Calculated properties

Task: estimate the DFT (r2SCAN) result for Zn₂RuLa₄ (space group C2/m).
Answer: unscreened free-carrier plasma energy ħω_p 2.89 eV, lowest bare plasma energy over all polarisations 2.74 eV, position of the lowest plasmon resonance 11.22 eV, −ε1/ε2 at 633 nm 0.30, solar-weighted absorptance of an optically thick sample 38 % and visible transmittance T_vis at a film thickness of 10 nm 25 %

Task: estimate the r²SCAN+rVV10 result for GdRhBr6 (space group C2).
Answer: convex hull distance ΔE_hull 48 meV/atom, energy of cohesion 3.67 eV per atom and mass per unit volume 5.15 g/cm³

Task: estimate the DFT (r2SCAN) result for CHA-type SiO₂.
Answer: Pugh's ductility index (B/G) 4.22, compressional wave velocity 7.68 km/s, transverse speed of sound 3.26 km/s, vm 3.69 km/s, θD 392 K and minimum lattice thermal conductivity 1.0 W/mK
When SiO2 (C2/c) is measured, the mean speed of sound is 5.042 km/s (measured elastic constants). When SiO2 (P3121) is measured, the transverse speed of sound is 4.09 km/s (295 K, Voigt-Reuss-Hill average of measured elastic constants). When SiO2 (amorphous) is measured, the Debye temperature is 499.3 K (298 K, from elastic constants, resonance). When SiO2 (amorphous, fused quartz) is measured, the longitudinal speed of sound is 5.96 km/s (isotropic glass).

Task: estimate the r²SCAN+U result for NaNiIrO4 (space group Imma).
Answer: nearest-neighbour bond length d(Ir–O) 1.92 Å, nearest-neighbour bond length d(Ni–O) 2.04 Å and nearest-neighbour bond length d(Na–O) 2.19 Å

Task: estimate the DFT (r2SCAN) result for Sc4Ni3Zn (space group P4/mmm).
Answer: 3d-projected electron count per Sc site in the occupied bands 2.0, occupied Sc 3d band centre relative to EF -1.99 eV, 3d-projected electron count per Ni site in the occupied bands 8.9, occupied Ni 3d band centre relative to EF -2.04 eV, 3d-projected electron count per Zn site in the occupied bands 9.9 and occupied Zn 3d band centre relative to EF -7.44 eV

Task: estimate the DFT (r2SCAN) result for PdCa₂ (space group P-62m).
Answer: interband contribution to ε2 at 3 eV 5.1 and interband contribution to ε2 at 5 eV 4.1

Task: estimate the DFT (r2SCAN) result for CoFeMgP₂ (space group I-4m2).
Answer: unscreened free-carrier plasma energy ħω_p 3.60 eV, lowest bare plasma energy over all polarisations 3.55 eV, position of the lowest plasmon resonance 21.27 eV, −ε1/ε2 at 633 nm 0.25, solar-weighted absorptance of an optically thick sample 50 % and visible transmittance T_vis at a film thickness of 10 nm 34 %

Task: estimate the DFT (r2SCAN) result for Ba4MgSi2N6 (space group Fddd).
Answer: bulk modulus 81 GPa